Calculated properties

| Crystal | Space group | System | Functional | Remark | Result | measured |
|---|---|---|---|---|---|---|
| Cr3Fe3Ga2 | Pmmm | - | r2SCAN meta-GGA | doubtful | net magnetic moment 1.12 μB per atom | - |
| ordered Fe2Ga0.5Al0.5N | P-6m2 | - | DFT-LDA | - | net magnetic moment 0.02 μB per atom | - |
| Ru3Zn | Imm2 | - | rMS-RPBEl | - | density of states within about 0.2 eV of the Fermi level 0.968 states/eV per atom; mean Fermi velocity 3.026 10⁵ m/s | - |
| Cd2PtSSe2 | P-3m1 | - | WC | - | calculated band gap 0.00 eV | - |
| IrPtNi2Al4 | R-3m | - | PET-OMat-S (machine-learned potential) | - | volume 13.3 Å³ per atom | - |
| C11H15CuCl2N2O2 | P1 | external pressure of 1 GPa | DD-PBE0 | - | calculated band gap 2.40 eV | - |
| Pd5InSb | P4/mmm | - | revTPSS | - | density of states within about 0.2 eV of the Fermi level 0.192 states/eV per atom | - |
| LiSbSe2 | R-3m | in the unit cell of InSbSe2 | DFT (PBEsol) | - | calculated smallest direct gap 0.826 eV | - |
| stibnite Sb2S3 | Pnma | - | MGGAC | - | median energy of the optical transitions 3.955 eV | - |
| silver aluminum selenide | P-4m2 | +1.5% isotropic strain within the (001) plane | HSE06 hybrid DFT | - | calculated smallest direct gap 1.749 eV; median energy of the optical transitions 6.598 eV; energy relative to the unstrained cell 2.302 meV/atom; mean in-plane stress, positive in tension 0.984 GPa | unstrained AgAlSe2 (I-42d): band gap 2.55 eV |
| ordered Zr0.5Ti0.5O2 | P2/c | -2% isotropic strain within the (010) plane | r2SCAN meta-GGA | - | lattice constant a 4.809 Å; lattice constant b 5.312 Å; lattice constant c 4.951 Å; density 5.377 g/cm³; mean distance to the nearest neighbour 1.911 Å; shortest distance from O to its first shell of neighbours 1.841 Å | unstrained Zr0.5Ti0.5O2 (orthorhombic, Pbcn): density 5.15 g/cm³ (theoretical density from unit cell) |
| H4FeO2Br2 | C2/m | ↑↑↓↓ spin order | r2SCAN meta-GGA | - | net magnetic moment 0.00 μB per atom | - |
| Eu2MnH6 | P-3m1 | - | MACE-MPA-0 (machine-learned potential) | - | bulk modulus 44 GPa | - |
| IrPtNi3Al5 | P4mm | - | r2SCAN+rVV10 | - | density of states within about 0.2 eV of the Fermi level 0.327 states/eV per atom | - |
| RbGeO | I4/mmm | external pressure of 1 GPa | HSE06 hybrid DFT | - | calculated band gap 0.00 eV | - |
| Pb4CdS3Se2 | I4/mmm | - | r2SCAN meta-GGA | - | volume 27.0 Å³ per atom | - |